MnVO4 [Cmmm, No. 65] by PBE => net magnetic moment 0.52 μB per atom
PtGe2 [Pnnm, No. 58] by PBEsol => lowest optical phonon at the zone centre (negative if imaginary) 65.83 cm⁻¹
SnGeSi2O8 [P3, No. 143], at 8 GPa by r²SCAN+D3(BJ) (remark: doubtful) => hole mass (harmonic mean over directions) 1.078 m_e
wurtzite ZnTe [P6_3mc, No. 186], -3% uniaxial strain along [0001], other dimensions held by bond-order (force field) => lowest optical phonon at the zone centre (negative if imaginary) 60.85 cm⁻¹
TiSiC2 [Cm, No. 8] by PET-OMat-S (machine-learned potential) => formation energy -0.11 eV per atom
Mn3AlC [Pm-3m, No. 221], spins ferromagnetic by PBE => net magnetic moment 0.78 μB per atom [experimental value: Mn3AlC (Pm-3m): net moment 0.72 μB/atom (extrapolated to 0 K, from the saturation magnetisation, on an induction-melted alloy)]
HfZrSe4 [P-4m2], at 2 GPa by PBEsol (remark: without LO-TO splitting) => highest zone-center phonon frequency 237 cm⁻¹
CuAu-type InGaAs2 by PET-OMat-S (machine-learned potential) => volume 26.7 Å³ per atom